| Formula | Symmetry | Case | Functional | Remark | Result | expt. |
|---|---|---|---|---|---|---|
| WC-type CrC | P-6m2 | (11-20) surface, 6.7 Å film | optB88-vdW | doubtful | DOS within ~0.2 eV of EF 0.643 states/eV per atom | - |
| TaMoS2Se2 | P-6m2 | Bi substituting for Ta, 1 in 4 | r²SCAN+D3(BJ) | - | cell length a 3.389 Å; cell length c 12.56 Å; average bond length at the dopant site (6 nearest neighbors) 2.683 Å; atomic volume change ΔΩ/Ω0 4.476 % | - |
| cubic CuRh₂O₄ | - | - | GGA-PBEsol | - | mean atomic volume 10.9 Å³ per atom | CuRh2O4 (I41/amd): volume = 10.76 Å³/atom (295 K, diffraction) |
| trigonal Sr₂CaF₆(11-20) surface | No. 164 | 3.9 Å thick | LDA | - | surface energy σ 0.64 J/m² | - |
| FeB-type titanium monosilicide(100) surface | - | 9.7 Å thick | GGA-PBE | - | DOS within ~0.2 eV of EF 0.559 states/eV per atom | - |
| rhombohedral Li₂RhPtGa₄ | No. 166 | neutral antisite rhodium on the lithium sublattice, 32-site supercell | GGA-PBE | - | DOS within ~0.4 eV of EF 0.328 states/eV per atom | - |
| TiNbGe4 | F222 | (110) surface, 4.3 Å film | r²SCAN | doubtful: it includes the strain energy of another functional's geometry | surface energy σ 1.30 J/m² | - |
| monoclinic ordered Hf₀.₁₂₅Zr₀.₈₇₅C | No. 12 | - | PET-OMat-S (machine-learned potential) | - | B0 220 GPa | - |
| tungsten sulfoselenide (WSeS) | - | two-dimensional (2D) nanosheet | GGA-PBEsol | doubtful | ionization potential 5.11 eV | - |
| tantalum carbide (TaC) | - | (11-20) thin film, ~8 Å thick, outermost Ta replaced by V | AM05 | doubtful | DOS within ~0.2 eV of EF 0.391 states/eV per atom | - |
| GaAl3N3P | P3m1 | - | GGA-PBEsol | - | DOS within ~0.4 eV of EF 0.074 states/eV per atom | - |
| D022 TaAl3 | I4/mmm | (100) surface, 15.3 Å film | GGA-PBEsol | - | work function 4.38 eV | TaAl3 (phase not stated): work function = 3 eV (1500 K, approximate) |
| Sn2GeSi | R3m | (11-20) surface, 4.3 Å film, hydrogen-capped | GGA-PBEsol | - | E_vac − E_CBM 3.20 eV | - |
| PtSTe | P3m1 | Cl substituting for Te, 1 in 9 | GGA-PBEsol | - | cell length a 3.806 Å; cell length c 4.822 Å; average bond length at the dopant site (3 nearest neighbors) 2.518 Å; atomic volume change ΔΩ/Ω0 -0.075 % | - |
| Li2MgBi | P4/mmm | - | r²SCAN | doubtful: the cell and its end members may not have kept one structure | mixing energy relative to LiBi and LiMg in the P4/mmm structure -162.0 meV atom⁻¹ | - |
| hexagonal boron nitride (BN) | No. 187 | - | r²SCAN | doubtful: it includes the strain energy of another functional's geometry | E_f -1.42 eV atom⁻¹ | BN (hexagonal, P63/mmc): formation enthalpy = -252.3 kJ/mol (298 K) |
| rhombohedral TiNbRu₄Al₂ | No. 166 | - | GGA-PBE | doubtful | DOS within ~0.4 eV of EF 0.472 states/eV per atom | - |
| InGaBP3 | P3m1 | (11-20) surface, 7.5 Å film | GGA-PBEsol | - | E_vac − E_CBM 4.27 eV | - |
| Sn2PtS3Se3 | Cm | - | optB88-vdW | doubtful: it includes the strain energy of another functional's geometry | E_f -0.45 eV atom⁻¹ | - |
| trigonal PtCuAl₃(11-20) surface | No. 156 | 8.5 Å thick | GGA-PBE | - | surface energy σ 1.17 J/m² | - |
| CsCdBr3 | P63/mmc | - | revPBE | - | calculated energy gap 3.18 eV | optical gap = 4.1 eV (experimental value quoted from earlier work) |
| trigonal PbCdSnTe₃ | No. 156 | neutral lead self-interstitial, 24-site supercell | LDA | - | DOS within ~0.4 eV of EF 0.246 states/eV per atom | - |
| trigonal YSc₂N₃ | No. 164 | scandium-site titanium, sublattice concentration 1/8 | LDA | - | DOS within ~0.4 eV of EF 0.090 states/eV per atom | - |
| tetragonal lithium thiophosphate (Li₃PS₄) | No. 121 | - | HSE06@PBE | - | calculated minimum direct band gap 3.927 eV | - |